DFT results

In8P7As [Cm] / GGA-PBE / average volume per atom 26.8 Å3/atom
trigonal V$_3$W$_4$N$_7$ [P3m1], uniaxial strain ∥ [0001]: +1.6% / PET-OMat-S (machine-learned potential) / average volume per atom 9.8 Å3/atom
hexagonal BeAl [P-6m2] / rev-vdW-DF2 / average volume per atom 12.8 Å3/atom
B2 MgAu [Pm-3m] / r²SCAN / average volume per atom 17.4 Å3/atom [lab value: volume 17.31 Å³/atom (diffraction)]
rhombohedral FePd [R-3m], -2% isotropic strain within the (10-10) plane / PET-OMat-S (machine-learned potential) / average volume per atom 13.6 Å3/atom
hexagonal WN [P6$_3$mc] / PET-OMat-S (machine-learned potential) / average volume per atom 11.9 Å3/atom [lab value: WN (P-6m2): volume 10.23 Å³/atom (diffraction)]
RuHfBa2O6 [P4/mmm], (001) in-plane biaxial strain of -1.6% / SevenNet-0 (machine-learned potential) (remark: not the ground state) / average volume per atom 13.9 Å3/atom
rhombohedral ZnPbSTe [R3m] / PET-OMAD-S (machine-learned potential) / average volume per atom 23.8 Å3/atom
orthorhombic Pb$_2$BiVO$_6$ [Amm2] / SevenNet-0 (machine-learned potential) / average volume per atom 18.0 Å3/atom [lab value: Pb2BiVO6 (Pc): volume 16.36 Å³/atom (diffraction)]
tetragonal GeBiSbS$_4$ [I-4m2] / LDA / average volume per atom 22.8 Å3/atom
monoclinic WMo$_3$ [P2/m], -3% isotropic strain within the (001) plane / EAM (force field) / average volume per atom 15.2 Å3/atom
GeSi9C2 [Cm], -1.5% biaxial strain in the (010) plane / r²SCAN / average volume per atom 16.2 Å3/atom
trigonal ZnCd$_3$S$_2$Se$_2$ [P3m1] / GGA-PBEsol / average volume per atom 25.0 Å3/atom
rhombohedral Hg$_7$ZnSe$_3$Te$_5$ [R3m] / r²SCAN / average volume per atom 32.4 Å3/atom
tetragonal InAlSb$_2$ [P-4m2] / GGA-PBE / average volume per atom 33.3 Å3/atom
CsCl-type CsF [Pm-3m] / r²SCAN / average volume per atom 24.0 Å3/atom [lab value: CsF (Fm-3m): volume 27.11 Å³/atom (diffraction)]